{"formula": "yttrium gallium sulfide (Y3GaS6)", "sg": "Cmc21", "case": "sulfur on the gallium site (S_Ga)", "xc": "r2SCAN with HSE06 band edges", "no. of unpaired electrons for defect charge +3": 0.00, "no. of unpaired electrons for defect charge +2": 1, "no. of unpaired electrons for defect charge +1": 0.00, "no. of unpaired electrons for defect charge 0": 1, "no. of unpaired electrons for defect charge -1": 0.00, "no. of unpaired electrons for defect charge -3": 0.00}
{"formula": "Al2Cu2TeS3", "sg": "C2", "case": "fluorine atom occupying a sulfur lattice site (F_S), Wyckoff site 4c, atomic coordinates 0.25, 0.28, 0.74", "xc": "r2SCAN with HSE06 band edges", "zero-phonon transition energy for hole capture by the q = -1 defect [eV]": 1.72, "relaxation energy for hole capture in charge state -1 [eV]": 0.33, "avg. phonon energy (h⁺ capture at q = -1) [meV]": 27, "S (Huang–Rhys, lower bound) for h⁺ capture at q = -1": 12.1, "classical barrier height E_b for nonradiative h⁺ capture at q = -1 [eV]": 1.50, "E_em (radiative h⁺ capture, initial charge -1) [eV]": 1.40}
{"formula": "ferroelectric orthorhombic hafnium dioxide", "case": "missing hafnium atom (v_Hf)", "xc": "HSE06 hybrid DFT", "remark": "v_Hf(-4) may not be converged; v_Hf can rearrange into a lower defect; shallow levels aren't counted", "lowest stable charge state [e]": -4}
{"formula": "YS0.267N0.733", "sg": "Fm-3m", "case": "configurationally random alloy", "xc": "r2SCAN meta-GGA", "mean Y–N NN distance [Å]": 2.49, "mean Y–S NN distance [Å]": 2.69}
{"formula": "TmFe2O4", "sg": "R-3m", "case": "(10-17) surface, ending in O over half a plane of Fe and O", "xc": "r2SCAN meta-GGA", "half the trace of the surface stress tensor (tensile positive) [N/m]": 1.5}
{"formula": "Sc5SiO5", "sg": "C2/m", "case": "(110) face, outermost layer half a layer of Sc, subsurface O", "xc": "r2SCAN meta-GGA", "half the trace of the surface stress tensor (tensile positive) [N/m]": -0.4}
{"formula": "baghdadite (ZrCa3Si2O9)", "case": "fluorine atom occupying an oxygen lattice site (F_O), on the 4e position, fractional coordinates 0.34, 0.61, 0.02", "xc": "r2SCAN with HSE06 band edges", "E(+1/0) - E_VBM [eV]": 5.31, "E_CBM - E(+1/0) [eV]": 1.02, "E(0/-1) - E_VBM [eV]": 5.95, "E_CBM - E(0/-1) [eV]": 0.39}
{"formula": "4H-carborundum", "case": "Cu_i migration, singly positive", "xc": "RPA+ on r2SCAN's orbitals", "remark": "this method missed its lab check", "3D migration barrier [eV]": 1.67}
{"formula": "RuP3O9", "sg": "P-1", "case": "(01-1) surface, ending in O over P, from the bulk band edges", "xc": "r2SCAN meta-GGA", "electron affinity [eV]": 6.52}
{"formula": "potassium monouranate", "sg": "I4/mmm", "case": "interstitial hydrogen (H_i)", "xc": "DD-RSH-CAM", "E(+1/0) - E_VBM [eV]": 3.00, "E_CBM - E(+1/0) [eV]": 3.22}
{"formula": "antiperovskite Ni3MgC", "case": "(100) face, outermost layer MgNi, subsurface Ni2C and, on the other side, outermost layer Ni2C, subsurface MgNi", "xc": "r2SCAN meta-GGA", "average surface formation energy [J/m²]": 1.73, "average tensile surface stress (τ_11 + τ_22)/2 [N/m]": 3.3}
{"formula": "kesterite SnBeCu2Se4", "case": "(110) face, outermost layer half a layer of Se, subsurface Se and CuSn, from the bulk band edges", "xc": "r2SCAN meta-GGA", "ionisation energy [eV]": 5.21}
{"formula": "CdAg2SiTe4", "sg": "I-42m", "case": "small electron polaron", "xc": "r2SCAN+rVV10", "remark": "no self-trapped carrier was found", "polaron self-trapping energy [eV]": 0.00}
{"formula": "barium cobalt oxide (BaCoO2)", "sg": "P3121", "xc": "r2SCAN+U", "average volume per atom [Å³/atom]": 16.8, "experimental value": "volume 16.62 Å³/atom (diffraction)"}
{"formula": "Sc2VO4(AsO4)", "sg": "I-4m2", "case": "neutral V vacancy, V-rich", "xc": "r2SCAN meta-GGA", "ΔE_f [eV]": 12.83}
{"formula": "ScPt2Sn", "sg": "Fm-3m", "case": "(100) surface, ending in half a plane of Pt over ScSn", "xc": "r2SCAN meta-GGA", "change in distance of the outermost Pt atoms from the slab midplane on relaxation [Å]": -0.25}
{"formula": "calcium ferrite-type magnesium aluminum oxide", "case": "aluminum on the magnesium site (Al_Mg), optimal growth conditions for forming the defect", "xc": "r2SCAN with HSE06 band edges", "charge-state +1 formation energy (E_F at the VB maximum) [eV]": -2.69, "charge-state 0 formation energy (E_F at the VB maximum) [eV]": 3.15, "charge-state -1 formation energy (E_F at the VB maximum) [eV]": 9.43}
{"formula": "Cd2Ge2AsP3", "sg": "C2", "case": "(11-1) surface, ending in P over CdGe, from the bulk band edges", "xc": "HSE06 hybrid DFT", "electron affinity [eV]": 4.04}
{"formula": "CdGaSbSe", "sg": "R3m", "case": "Se on Sb's site", "xc": "r2SCAN+rVV10 with HSE06 band edges", "E(+1/0) - E_VBM [eV]": 0.96, "E_CBM - E(+1/0) [eV]": 0.01}
{"formula": "SnS2", "sg": "R-3m", "case": "samarium-for-tin substitution, Wyckoff position 6c at (0, 0, 0.44), growth conditions giving the defect its lowest formation energy", "xc": "r2SCAN+rVV10 with HSE06 band edges", "remark": "further charges may be stable", "formation energy ΔE_f with the Fermi level at the center of the bandgap [eV]": 1.95}
{"formula": "Ba4GeSiS8", "sg": "Pmc21", "case": "(110) surface, ending in 2 S (out of Ba2GeSiS4) over Ba2GeSiS2 (out of Ba2GeSiS4) and 3 S, from the bulk band edges", "xc": "HSE06 hybrid DFT", "ionisation energy [eV]": 7.11}
{"formula": "BaMoO6Se", "sg": "P21/c", "case": "chlorine atom occupying an oxygen lattice site (Cl_O), on the 4e position, fractional coordinates 0.49, 0.15, 0.33", "xc": "HSE06 hybrid DFT", "E(+1/-1) - E_VBM [eV]": 3.05, "E_CBM - E(+1/-1) [eV]": 1.37}
{"formula": "strontium tantalum fluoride (SrTaF7)", "sg": "P21/m", "case": "oxygen atom occupying a fluorine lattice site (O_F), Wyckoff 4f, x = 0.19, y = 0.08, z = 0.64, most favourable chemical potentials for this defect", "xc": "r2SCAN with HSE06 band edges", "charge-state +2 formation energy (E_F at the VB maximum) [eV]": -1.31, "charge-state +1 formation energy (E_F at the VB maximum) [eV]": 0.31, "charge-state 0 formation energy (E_F at the VB maximum) [eV]": 1.93, "charge-state -1 formation energy (E_F at the VB maximum) [eV]": 5.67}
{"formula": "Si2N2O", "sg": "Cmc21", "case": "vacancy of O next to a vacancy of Si", "xc": "HSE06 hybrid DFT", "remark": "the host may rearrange around v_O–v_Si(+2); a lower state of v_O–v_Si(+2) may be missing; v_Si can rearrange into a lower defect", "association energy (energy cost of separating the pair) for v_O^+2 + v_Si^0 -> (v_O-v_Si)^+2 [eV]": 4.36}